Simulation summary

Crystal	Space group	experiment	Method	Result
TiNBr	#29	-	HSE	computed least direct gap 2.80 eV
SrPbZr2S6	#26	-	HSE	computed least direct gap 1.87 eV
La4O4Te3Br4	#3	-	HSE	computed least direct gap 2.16 eV
half-Heusler ScNiSb	-	-	HSE	computed least direct gap 1.55 eV
Zn(HSeO3)2·2H2O	#14	-	r2SCAN+rVV10	computed least direct gap 5.31 eV
Ba2CeSnO6	#87	-	HSE	computed least direct gap 4.26 eV
Zn4TlAs3	#38	-	HSE	computed least direct gap 0.61 eV
NaMn2HO2	#36	-	r²SCAN	computed least direct gap 2.30 eV
ScHS2	#36	-	HSE	computed least direct gap 2.84 eV
MgCO3	P213	-	HSE	computed least direct gap 6.78 eV
Na2Ni(SeO4)2·2H2O	#2	-	r2SCAN+U	computed least direct gap 4.17 eV
SO3	Cc	-	HSE	computed least direct gap 7.46 eV
Bi2Sc2Hf3S12	#12	-	HSE	computed least direct gap 2.22 eV
BaZn(CO3)2	#167	-	HSE	computed least direct gap 5.93 eV
RbInTiF6	#216	-	r2SCAN+U	computed least direct gap 3.39 eV
AgSbS2	Fd-3m	AgSbS2 (miargyrite, C2/c): density 5.2 g/cm³; AgSbS2 (miargyrite, monoclinic, Cc): band gap 1.72 eV (powder, diffuse reflectance spectroscopy)	HSE	computed least direct gap 1.73 eV; density 5.68 g/cm³; energy above competing phases 95 meV/atom